| Formula | Symmetry | Case | Theory | Result | experimental value |
|---|---|---|---|---|---|
| W<sub>2</sub>AuAl | I4/mmm | - | MACE-MPA-0 (machine-learned potential) | volume 16 Å³/atom | - |
| C9H5F3MoO3 | P1 | at 2 GPa | HSE06+D3(BJ) | calculated band gap 4.2 eV | - |
| Co<sub>2</sub>PtPd | Pmmm | - | HSE06 | magnetic moment 1.3 μB/atom | - |
| TiIrCu<sub>4</sub> | F-43m | -1.2% biaxial strain parallel to (001) | HISS | volume 12 Å³/atom | - |
| Li<sub>10</sub>Zn<sub>4</sub>O<sub>9</sub> | P4<sub>2</sub>/nmc | +1% biaxial strain parallel to (001) | PET-OMat-S (machine-learned potential) | volume 10 Å³/atom | - |
| Fe<sub>7</sub>Pd | Pmmm | - | HSE06 | magnetic moment 2.6 μB/atom | - |
| TiBi<sub>2</sub>RuO<sub>6</sub> | R3 | - | r2SCAN | formation energy -1.7 eV/atom | - |
| Cd<sub>3</sub>Be<sub>2</sub>Se<sub>4</sub>Te | R3m | - | PBEsol | volume 25 Å³/atom | - |
| HfTa | Pm-3m | -1.5% biaxial strain parallel to (001) | r2SCAN-L | calculated band gap 0.0 eV | - |
| MnFe<sub>2</sub>PtNi<sub>4</sub> | P4/mmm | - | PBEsol | bulk modulus 201 GPa | - |
| YGa<sub>3</sub> | I4/mmm | - | PBEsol | formation energy -0.5 eV/atom | - |
| Cs<sub>2</sub>Cu<sub>2</sub>CrTe<sub>4</sub> | C2/m | - | PET-OMat-S (machine-learned potential) | bulk modulus 26 GPa | - |
| zinc silicon nitride (ZnSiN<sub>2</sub>) | R-3m | - | r2SCAN | volume 13 Å³/atom | - |
| Ti2V2SiGe | I4mm | - | r2SCAN | formation energy -0.7 eV/atom | - |
| silicon diselenide (SiSe<sub>2</sub>) | P2<sub>1</sub>/c | -3% uniaxial strain parallel to [010] | PBEsol | volume 25 Å³/atom | unstrained SiSe2 (Ibam): volume = 28.25 Å³/atom (diffraction) |
| Nb<sub>2</sub>CrN<sub>3</sub> | I4/mmm | - | PBEsol | magnetic moment 0.4 μB/atom | - |